Calculated properties

| Compound | Symmetry | Case | Method | Remark | Result | measured |
|---|---|---|---|---|---|---|
| SrCu2Ga | R-3m | - | r2SCAN+rVV10 | - | formation energy -0.27 eV/atom | - |
| V2Rh5Si(041) slab | Pbam | - | r2SCAN | - | work function 4.85 eV | - |
| Na2PtS2 | Cmc21 | - | HSE06, with r2SCAN's spin-orbit correction | - | calculated band gap in the cell 2.29 eV | - |
| Ti5Sn | Cmmm | temperature: 300 | Boltzmann equation in PET-OMat, on a structure that the potential relaxed and DFT didn't | without scattering by electrons or spins; metallic, and in good metals electrons carry most of the heat; the lattice part leaves out scattering by electrons, so may be too high | mean lattice thermal conductivity at 300 K by the Boltzmann equation in a learned potential 5.70 W/(m K); lattice thermal conductivity in its best direction at 300 K by the Boltzmann equation in a learned potential 6.90 W/(m K); lattice thermal conductivity in its worst direction at 300 K by the Boltzmann equation in a learned potential 3.49 W/(m K); ratio of the best direction's lattice thermal conductivity to the worst's at 300 K by the Boltzmann equation in a learned potential 1.98; mean lattice thermal conductivity with one isotope of each element at 300 K by the Boltzmann equation in a learned potential 5.82 W/(m K); lattice thermal conductivity along a at 300 K by the Boltzmann equation in a learned potential 6.69 W/(m K) | - |
| NaScTe2 | R-3m | - | the RPA on a second structure type (on r2SCAN's orbitals) | - | relative energy of the chalcopyrite form by the RPA 268 meV per atom; absolute RPA energy difference from the chalcopyrite form 268 meV per atom | - |
| CaMnGe | P4/nmm | - | r2SCAN | - | largest atomic moment 3.91 μB; magnetisation 0.00 T; lead of parallel spins over the best other order -322 meV per magnetic atom | ordered moment 3.34 μB (powder, for Mn, neutron diffraction) |
| Ca2InSbO6 | R3 | - | the RPA on formation and cohesion (on r2SCAN's orbitals) | - | cohesive energy by the RPA 4.73 eV per atom | - |
| C14 Laves phase ScTc2 | P63/mmc | - | r2SCAN | - | magnetic moment 0.00 μB/atom | - |